DFT-r2SCAN gives D022 TaNi3 (remark: without LO-TO splitting) a highest-frequency Γ mode without LO–TO splitting of 254 1/cm.
rev-vdW-DF2 gives hexagonal mercury oxide (remark: without LO-TO splitting) a highest-frequency Γ mode without LO–TO splitting of 539 1/cm.
MACE-MPA-0 (machine-learned potential) predicts that MgPbCdZnTe4 [P2/m] (on the lattice of MgPbCdSnTe4) (remark: without LO-TO splitting) has a highest-frequency Γ mode without LO–TO splitting of 242 1/cm.
DFT-HSE06 predicts that W2GeP [P4mm, no. 99] (remark: without LO-TO splitting) has a highest-frequency Γ mode without LO–TO splitting of 334 1/cm.
DFT-PBEsol predicts that ordered Cd0.5Zn0.5Se [Pmc2_1, no. 26] (remark: without LO-TO splitting) has a highest-frequency Γ mode without LO–TO splitting of 217 1/cm.
PBEsol0 predicts that BaZrAs2O8 [P-3m1] (remark: without LO-TO splitting) has a highest-frequency Γ mode without LO–TO splitting of 1031 1/cm.
DFT-HSE06 predicts that CaCuO2 [P4/mmm, no. 123] (remark: without LO-TO splitting) has a highest-frequency Γ mode without LO–TO splitting of 596 1/cm. Experiment gives CaCuO2 (infinite-layer, P4/mmm) a highest zone-centre phonon of 573 cm⁻¹ (film, 300 K, infrared reflectivity).
PET-MAD-S 1.6 (machine-learned potential) predicts that SrBi2O6 [P-31m, no. 162] (biaxial ε∥ = +4.5%, (10-10) plane) (remark: without LO-TO splitting) has a highest-frequency Γ mode without LO–TO splitting of 553 1/cm.
DFT-HSE06 gives Ta3NbCo4Ge4 [P-43m, no. 215] (under uniaxial strain of +0.5% in the [110] direction) (remark: without LO-TO splitting) a highest-frequency Γ mode without LO–TO splitting of 324 1/cm.
DFT-PBEsol gives Si2CSn [Fmm2, no. 42] (+3% biaxial strain in (010), no Poisson relaxation) (remark: without LO-TO splitting) a highest-frequency Γ mode without LO–TO splitting of 653 1/cm.
PET-OMat-S (machine-learned potential) predicts that VMoNbC3 [Imm2, no. 44] (remark: without LO-TO splitting) has a highest-frequency Γ mode without LO–TO splitting of 628 1/cm.
DFT-PBEsol gives Zr2MoAu [P4/mmm, no. 123] (+0.75% shear deformation between [100] and [001]) (remark: doubtful: differences from other cells or methods may come from unequal k-meshes, smearings or other settings; without LO-TO splitting) a highest-frequency Γ mode without LO–TO splitting of 228 1/cm.